DFT results

GW (G0W0 from PBE) gives SnO$_2$ (tin(IV) oxide) (#137) a calculated band gap of 1.80 eV. Experiment gives SnO2 (P42/mnm) a band gap of 3.5 eV (approximate). GGA-PBEsol predicts that α-quartz silicon(IV) oxide (+2% biaxial strain in the (0001) plane) has a calculated band gap of 5.60 eV. Experimentally, unstrained SiO2 (quartz, P3121) has a band gap of 9.0 eV (approximate). GLLB-SC predicts that Sn$_5$O$_6$ (#14) (+3.6% uniaxial strain along [001]) has a calculated band gap of 2.88 eV. GGA-PBEsol predicts that PbGeO$_2$ (#129) has a calculated band gap of 1.16 eV. HSE06@PBE gives SnMoS$_4$ (#187) (+1.5% uniaxial strain along [0001]) a calculated band gap of 0.40 eV. LDA predicts that Sn2OF2 (C2/m) has a calculated band gap of 2.35 eV. GW (G0W0 from PBEsol) predicts that Hf$_2$ZrS$_6$ (#164) has a calculated band gap of 1.56 eV. HSE gives SiZrO4 (Cmmm) a calculated band gap of 3.10 eV. In experiments on SiZrO4 (amorphous), the band gap is 6.0 eV. r²SCAN predicts that Zr$_2$Tl$_3$Al$_3$ (#115) has a calculated band gap of 0.00 eV. HSE06@PBE predicts that Cd3HgTe4 (Cm) (-1% biaxial strain in the (100) plane) has a calculated band gap of 1.02 eV. When Cd0.75Hg0.25Te (alloy, F-43m) is measured, the optical gap is 1.15 eV (film, electrodeposited as x = 0.72, annealed at 300 C with Hg loss, optical absorption). GW (G0W0 from PBE) predicts that ScPS$_4$ (scandium thiophosphate) (#82) has a calculated band gap of 2.54 eV. HSE06@PBE gives ordered Sn$_{0.5}$Si$_{0.5}$O$_2$ (#65) a calculated band gap of 3.66 eV. GW (G0W0 from PBE) predicts that hexagonal yttrium sesquioxide (#164) has a calculated band gap of 5.88 eV. In the lab, Y2O3 (bixbyite, Ia-3) shows a band gap of 5.5 eV. GGA-PBE predicts that WTiO$_4$ (#65) (at 2 GPa) has a calculated band gap of 0.00 eV. HSEsol predicts that MnMoN$_2$ (#187) (+2% biaxial strain in the (11-20) plane) has a calculated band gap of 0.00 eV. GGA-PBE predicts that PtNiTe$_2$ (#160) (-0.5% biaxial strain in the (0001) plane) has a calculated band gap of 0.00 eV. HSE gives cubic perovskite caesium lead fluoride (+1.5% uniaxial strain along [001], other dimensions held) a calculated band gap of 3.73 eV. HSE06@PBE predicts that ordered GaSe$_{0.5}$S$_{0.5}$ (#160) has a calculated band gap of 2.07 eV. GGA-PBEsol predicts that MoMn (#65) (+1% uniaxial strain along [100]) has a calculated band gap of 0.00 eV. SCAN gives NaLi2Sb (Fm-3m) a calculated band gap of 1.13 eV. RPBE+D3 gives GaAlNP (#26) (+1.5% biaxial strain in the (001) plane, other dimensions held) a calculated band gap of 0.24 eV. LAK gives ZrHf$_2$NbN$_4$ (#65) a calculated band gap of 0.00 eV. rev-vdW-DF2 gives HfNbSTe3 (P3m1, #156) a calculated band gap of 0.00 eV. GGA-PBEsol gives MgAs2O6 (P42/mnm) (on the lattice of MgSb2O6) a calculated band gap of 0.00 eV. HSE06@PBE predicts that a two-dimensional structure of BiInSe$_2$Te has a calculated band gap of 1.42 eV. GGA-PBE gives CoNiGeSi (#26) (-0.75% biaxial strain in the (100) plane) a calculated band gap of 0.00 eV. GGA-PBE gives TaTi$_2$VSi$_4$ (#25) (at 16 GPa) a calculated band gap of 0.00 eV. GGA-PBE predicts that WMo3SeTe7 (P3m1) (+3% uniaxial strain along [11-20]) has a calculated band gap of 0.29 eV. GGA-PBEsol predicts that Ga$_3$Al$_3$N$_3$As$_2$P (#157) (-1.2% biaxial strain in the (0001) plane) has a calculated band gap of 0.00 eV. HSE06@PBE predicts that GaLuO3 (Imm2) has a calculated band gap of 5.09 eV. GW (G0W0 from PBE) gives Zr$_2$HfO$_6$ (#164) a calculated band gap of 4.84 eV. HSE06@PBE predicts that rock-salt thallium monoiodide (-0.5% biaxial strain in the (001) plane) has a calculated band gap of 2.69 eV. In the lab, unstrained TlI (Cmcm) shows a band gap of 2.8 eV.